Sn4SSe2Te (space group P2/m) / r²SCAN / softest optical mode frequency at q = 0 (negative if unstable): -91.26 1/cm
YScIn₆ (space group P4/mmm, tetragonal) / PBEsol / K_0: 65 GPa
Fr₂MoAgI₆ (space group Fm-3m, cubic) / PBEsol (remark: without LO-TO splitting) / highest phonon wavenumber at q = 0 (without LO–TO splitting): 174 1/cm
YAuAgMg (space group F-43m, cubic) / PBEsol / K_0: 85 GPa
wurtzite boron phosphide / HSE06 / V/N: 11.6 Å3/atom; vs measured: BP (F-43m): volume = 11.68 Å³/atom (diffraction)
cubic disodium sulfide / PET-OMAD-S (machine-learned potential) (remark: without LO-TO splitting) / highest phonon wavenumber at q = 0 (without LO–TO splitting): 199 1/cm
CaSrICl₃ (space group R3m, rhombohedral) / PBEsol / E_form: -2.31 eV/atom
NaLiSeO₄ (space group F-43m, cubic) / PBEsol (remark: doubtful) / hole effective mass (harmonic mean over directions): 2.289 m₀
AlB2-type vanadium diboride (space group P6/mmm, hexagonal) / PET-OMat-S (machine-learned potential) / V/N: 7.9 Å3/atom; vs measured: volume = 7.93 Å³/atom (295 K, diffraction)
LiCa2AgBr6 (space group R3), +3% uniaxial strain along [1-100] / PBEsol / E_strained − E_unstrained: 1.629 meV per atom / uniaxial tensile stress (negative in compression): 0.625 GPa
LuRhF₆ (space group R-3, rhombohedral) / WC / V/N: 14.9 Å3/atom
TiTaSb (space group I4/mmm), +1.8% shear strain between [001] and [110] / HSE03 / calculated band-gap energy: 0.00 eV